Calculated properties

Calculations on a 2D form of vanadium disulfide (VS2) (cell parameters taken from WS2) with DFT (PBEsol) yield a min. optical phonon freq. at Γ (imag. as negative) of 205.0 1/cm. With PET-OMat-S (machine-learned potential), we obtain for In2GaAs3 (Imm2) ([001], [100] shear strain component = +2.25%) a min. optical phonon freq. at Γ (imag. as negative) of 52.40 1/cm. With DFT (LDA), we obtain for AgAl (Fd-3m) a min. optical phonon freq. at Γ (imag. as negative) of 122.2 1/cm. Calculations on ordered AlAs0.5Sb0.5 (R3m) (uniaxial [11-20] strain of -2%) with DFT (r2SCAN) yield a min. optical phonon freq. at Γ (imag. as negative) of 63.39 1/cm. Calculations on CsCl-type LiAg (uniaxial [110] strain of -1%) with DFT (PBEsol) yield a min. optical phonon freq. at Γ (imag. as negative) of 336.0 1/cm. With DFT (PBEsol), we obtain for PtLiSi (F-43m) (+3% (001) biaxial strain) a min. optical phonon freq. at Γ (imag. as negative) of 247.6 1/cm. With PET-MAD-S 1.6 (machine-learned potential), we obtain for Zn2Bi (I41/amd) a min. optical phonon freq. at Γ (imag. as negative) of 23.77 1/cm. With CHGNet 0.3.0 (machine-learned potential), we obtain for La2MnFeO6 (P4/mmm) a min. optical phonon freq. at Γ (imag. as negative) of -118.0 1/cm. With SevenNet-l3i5 (machine-learned potential), we obtain for HfNbCN (P4/mmm) a min. optical phonon freq. at Γ (imag. as negative) of 136.9 1/cm. Calculations on c-boron nitride (-1% (001) biaxial strain) with PBE+D4 yield a min. optical phonon freq. at Γ (imag. as negative) of 1061 1/cm and a mean electronic dielectric constant ε∞ of 4.585. When unstrained BN (F-43m) is measured, the electronic permittivity is 4.5. With PET-OMat-S+D3(BJ) (machine-learned potential), we obtain for ordered GaSe0.25S0.75 (P3m1) (+0.5% (0001) biaxial strain) a min. optical phonon freq. at Γ (imag. as negative) of 21.39 1/cm. Calculations on gallium phosphide (GaP) (R-3m) (-1% (11-20) biaxial strain) with DFT (PBEsol) yield a min. optical phonon freq. at Γ (imag. as negative) of 65.71 1/cm.